First-principles data

We ran PET-OMAD-S (machine-learned potential) on B1 lead telluride (+1% strain applied along the [001] axis) and found that its average volume per atom is 34 Å³ per atom. As measured, unstrained PbTe (Fm-3m) has a volume of 33.73 Å³/atom (diffraction).